{"compound": "marcasite-type osmium diphosphide", "system": "(010)-oriented surface, 11.8 Å thick layer", "method": "r²SCAN", "surface energy [J/m2]": 2.0}
{"compound": "cobalt monoboride (CoB)", "space_group": "Pnma", "system": "(001)-oriented surface, 5.8 Å thick layer", "method": "PBEsol", "surface energy [J/m2]": 3.5}
{"compound": "Cd3Hg2Zn2Te7", "space_group": "R3m", "system": "Sb on the Te site (site 3 of 7), dopant: Sb, 14.3%", "method": "PBE+D3", "remark": "doubtful", "net spin moment of the cell [μB]": 0.108, "largest spin moment on one atom [μB]": 0.073}
{"compound": "Li2Ga2Te3Se", "space_group": "Fmm2", "method": "PET-OMat-S (machine-learned potential)", "formation energy [eV/atom]": -0.7}
{"compound": "B2PSb", "space_group": "P3m1", "system": "(11-20)-oriented surface, 6.9 Å thick layer", "method": "HSE03", "theoretical band gap [eV]": 1.0}
{"compound": "W5Mo", "space_group": "Cmmm", "system": "(010) surface, 6.7 Å film", "method": "r²SCAN", "mean distance to the nearest neighbour [Å]": 2.687, "distance between the film's outermost nuclei [Å]": 4.348, "shortest distance between two atoms [Å]": 2.682}
{"compound": "GaAl4As5", "space_group": "Imm2", "system": "(100)-oriented surface, 4.0 Å thick layer", "method": "r²SCAN", "ionization potential [eV]": 5.8}
{"compound": "GeSn5N8", "space_group": "Pm", "method": "r²SCAN", "electron effective mass [m_e]": 0.14}
{"compound": "defect chalcopyrite cadmium selenogallate", "system": "neutral Ga-site vacancy (site 1 of 2), 35-atom supercell", "method": "r²SCAN", "theoretical widest gap near the Fermi level [eV]": 0.792, "theoretical gap between filled and empty levels [eV]": 0.000, "experimental value": "undoped CdGa2Se4 (I-4): band gap 2.43 eV"}
{"compound": "Sr2ZrTiO6", "space_group": "Fm-3m", "method": "WC", "volume [Å³/atom]": 13}
{"compound": "Au", "system": "(111) film, about 9 Å thick, with Fe for the outermost Au", "method": "revPBE", "theoretical band gap [eV]": 0.0}
{"compound": "Pt2GeSi", "space_group": "Pmma", "method": "PET-MAD-S 1.6 (machine-learned potential)", "bulk modulus [GPa]": 155}
{"compound": "NbCu", "space_group": "P6_3/mmc", "system": "(10-10)-oriented surface, 6.9 Å thick layer", "method": "PBE", "remark": "doubtful: it includes the strain energy of another functional's geometry", "surface energy [J/m2]": 1.1}
{"compound": "Mg5CdO6", "space_group": "C2/m", "system": "neutral Mg-site vacancy (site 2 of 3), 24-atom supercell", "method": "PBE0", "remark": "doubtful: the step to a band edge, which was taken from another method's bands, may not hold here", "theoretical gap between filled and empty levels [eV]": 0.000}
{"compound": "CSi3", "space_group": "Pm", "system": "In substituting for Si (site 9 of 9), 1 in 18", "method": "optB86b-vdW", "remark": "doubtful: it includes the strain energy of another functional's geometry", "substitution energy [eV]": 0.5}
{"compound": "ScAlCl6", "space_group": "R-3", "method": "PBE", "volume [Å³/atom]": 23}
{"compound": "RhCo2Pt3", "space_group": "P4/mmm", "system": "(101)-oriented surface, 7.9 Å thick layer", "method": "PET-OMat-S (machine-learned potential)", "surface energy [J/m2]": 2.1}
{"compound": "MnP-type palladium monogermanide", "system": "Al on the Ge site, 1/16 substitution", "method": "PBEsol", "substitution energy [eV]": -0.7}
{"compound": "LaAu", "space_group": "Cmcm", "system": "(010) surface, 22.7 Å film", "method": "LDA", "theoretical band gap [eV]": 0.0}
{"compound": "MoWSe4", "system": "2D form", "method": "PBEsol", "lattice constant a [Å]": 3.267, "mean distance to the nearest neighbour [Å]": 2.517, "height between the outermost atoms [Å]": 3.338, "mean distance from Mo to its 6 nearest neighbours [Å]": 2.517, "mean distance from W to its 6 nearest neighbours [Å]": 2.520}
{"compound": "FeCo3", "space_group": "Fm-3m", "method": "PBE", "Poisson's ratio (Hill average)": 0.341}
{"compound": "Al6P3SbAs2", "space_group": "Pm", "method": "GFN1-xTB (tight binding)", "highest zone-centre vibration of the computed cell [cm⁻¹]": 418.3}
{"compound": "CdZn5O6", "space_group": "P3m1", "system": "neutral Zn vacancy (site 3 of 5), 48-atom cell", "method": "PBEsol", "mean outward shift of the defect site's first shell of neighbours [Å]": 0.158, "largest shift of a host atom [Å]": 0.185}
{"compound": "MgYAg", "space_group": "P31m", "system": "neutral Y vacancy, 27-atom cell", "method": "r²SCAN", "density of states within about 0.4 eV of the Fermi level [states/eV per atom]": 0.783}